Crystal & Symmetry & System & experiment & Functional & Remark & Calculated direct band gap [eV] \\
\hline
tetragonal O$_{3}$PbTi & - & at p = 2.5 GPa & - & PBE0 & - & 3.861 \\
Ga3AlAs4 & Pm & - & Ga0.75Al0.25As (alloy, F-43m): band gap = 1.81 eV (film, 300 K, direct, reflectivity) & HSE & - & 1.241 \\
hexagonal O$_{3}$W & P6/mmm & at p = 6 GPa & O3W (P21/c) at ambient pressure: smallest direct gap = 3.5 eV (direct optical gap, photoelectrochemical) & HSE & - & 2.559 \\
BiSb$_{5}$Te$_{9}$ & - & 2D sheet, uniaxially strained by +1% along a shortest lattice vector & - & HSE06@PBE & - & 1.254 \\
CuInSe2 & P-4m2 & - & CuInSe2 (chalcopyrite, I-42d): band gap = 1.0 eV (direct) & PBE0 & doubtful: differences from other cells or methods may come from unequal k-meshes, smearings or other settings & 1.337 \\
orthorhombic ordered CsPbCl$_{1.5}$I$_{1.5}$ & Pmm2 & at p = 1 GPa & - & HSE06@PBE & - & 2.297 \\
trigonal LaS$_{3}$Y & P3m1 & - & LaS3Y (P21/m): band gap = 2.0 eV (at an unstated temperature) & GW (G₀W₀@PBE) & - & 3.114 \\
HfZrN2F2 & P-4m2 & +3% uniaxial strain along [110] & - & GLLB-SC & - & 5.899 \\